Computed values

* InSb-I: DFT (LDA) Vickers hardness (empirical estimate) 3.340 GPa, longitudinal speed of sound in a polycrystal 3.612 km/s, transverse speed of sound in a polycrystal 1.957 km/s, elastic Debye temperature 200.7 K; vs experiment: microindentation hardness = 225 kgf/mm², longitudinal speed of sound = 3.66 km/s (298 K), transverse speed of sound = 1.91 km/s (293 K), Debye temperature = 202 K
* γ-Ge3N4 (space group Fd-3m): PET-OMat-S (machine-learned potential) Vickers hardness (empirical estimate) 24.04 GPa, longitudinal speed of sound in a polycrystal 8.152 km/s, transverse speed of sound in a polycrystal 5.008 km/s, elastic Debye temperature 757.8 K; vs experiment: nanoindentation hardness = 31 GPa (polycrystal, nanoindentation)
* Al4AsP3 (space group P-43m): GFN1-xTB (tight binding) Vickers hardness (empirical estimate) 5.400 GPa, longitudinal speed of sound in a polycrystal 6.628 km/s, transverse speed of sound in a polycrystal 3.659 km/s, elastic Debye temperature 437.0 K
* ordered Sn0.875Ge0.125 (space group P-43m): GFN1-xTB (tight binding) Vickers hardness (empirical estimate) 2.501 GPa, longitudinal speed of sound in a polycrystal 3.794 km/s, transverse speed of sound in a polycrystal 1.698 km/s, elastic Debye temperature 178.4 K